Computed values

formula, symmetry, case, functional, calculated band-gap energy [eV], lab value
D019 Ni3Sn, -, -1.2% uniaxial strain along [1-100], HSEsol+SOC, 0.00, "unstrained Ni3Sn (P63/mmc): band gap = 0 eV (metallic, no gap)"
TaV3Ga4, Cm, -, r2SCAN, 0.00, -
Sr2CaLaIr, P4/mmm, -, HISS, 0.00, -
Na2TaBiO6, R3, -1.6% biaxial strain in the (0001) plane, GLLB-SC, 3.24, -